WTaC2 (Imm2) by GGA-PBEsol → atomic volume 11 Å^3/atom
Hf1 N4 Nb1 V2 (P-6m2, no. 187) by r²SCAN → atomic volume 10 Å^3/atom
KTaO3 (Pm-3m), -1.5% uniaxial strain along [001] by r²SCAN → atomic volume 13 Å^3/atom [experiment: unstrained KTaO3 (Pm-3m): volume 12.69 Å³/atom (298 K, diffraction)]
ZrNb2C3 (P-3m1) by LDA → atomic volume 11 Å^3/atom